r²SCAN run on NbN (I41md), -0.75% biaxial strain in the (001) plane finished: volume = 11 Å³/atom; vs experiment: unstrained NbN (Fm-3m): volume 10.52 Å³/atom (diffraction)
PBEsol run on GaAl5N5P (P3m1) finished: density of states within about 0.4 eV of the Fermi level = 0.082 states/eV per atom
r²SCAN run on CdHg2Zn2S5 (Imm2), +1.5% biaxial strain in the (010) plane finished: volume = 23 Å³/atom
AM05 run on Ga3AlPAs3 (Cm) finished: volume = 23 Å³/atom
GLLB-SC run on GeSi2N4 (Imma), -2.4% biaxial strain in the (001) plane finished: calculated smallest direct gap = 3.674 eV
rSCAN run on NiAgCu (I4mm), at 3 GPa finished: density of states within about 0.2 eV of the Fermi level = 0.599 states/eV per atom, mean Fermi velocity = 4.592 10⁵ m/s
HSE03 run on Sr2ZrTiO6 (P4/mbm) (remark: doubtful: it includes the strain energy of another functional's geometry) finished: energy relative to the I4/m order = 3.983 meV/atom
r²SCAN+rVV10 run on AsVSe4 (P-6m2) finished: net magnetic moment = 0.2 μB/atom
PET-MAD-S 1.6 (machine-learned potential) run on AgCu2In (F-43m), at 8 GPa finished: volume = 14 Å³/atom
LDA run on HfSSe (P21/m) finished: calculated band gap = 0.4 eV
r²SCAN run on CuZr (Cmcm) finished: formation energy = -0.1 eV/atom
GW (G0W0 from PBE) run on Al4PAs3 (P-43m), -2% uniaxial strain along [001] finished: calculated smallest direct gap = 1.741 eV
PBEsol run on Pd3Au3Sn2 (R-3m) finished: volume = 17 Å³/atom
PBEsol run on SiGe (P63/mmc) finished: density = 4.758 g/cm³, mean distance to the nearest neighbour = 2.606 Å, lattice constant a = 3.550 Å, lattice constant c = 6.440 Å, mean distance from the Ge site to its 6 nearest neighbours = 2.606 Å
rev-vdW-DF2 run on SnBr2 (Pnma) finished: mean electron effective mass = 0.53 m_e
PBEsol run on YCr5Fe7 (Imm2), +2% biaxial strain in the (001) plane finished: net magnetic moment = 0.6 μB/atom
rVV10 run on TaMoSe3Te (P3m1) finished: density = 7.603 g/cm³, mean distance to the nearest neighbour = 2.637 Å, lattice constant a = 3.489 Å, lattice constant c = 13.29 Å, mean distance from the Mo site to its 6 nearest neighbours = 2.671 Å
PET-OMat-S (machine-learned potential) run on PbZnS2 (R-3m), at 2 GPa finished: volume = 21 Å³/atom
RPBE run on CuPb4Se4S4 (R3m) finished: calculated band gap = 0.0 eV
r²SCAN run on Hf2GeSiO8 (Cmm2) finished: mean electron effective mass = 0.76 m_e
PBE run on Ge3Si3N8 (Imm2) finished: longest distance from N to its first shell of neighbours = 2.014 Å
LDA run on Sc3RuIr2P3 (Amm2), +1% biaxial strain in the (010) plane finished: density of states within about 0.2 eV of the Fermi level = 0.504 states/eV per atom, energy relative to the unstrained cell = 3.426 meV/atom, mean in-plane stress, positive in tension = 3.753 GPa
r²SCAN+rVV10 run on TlSbO3 (R-3), on the lattice of KSbO3 finished: calculated band gap = 1.9 eV
PET-OMAD-S (machine-learned potential) run on TaW6 (Fmmm) finished: bulk modulus = 276 GPa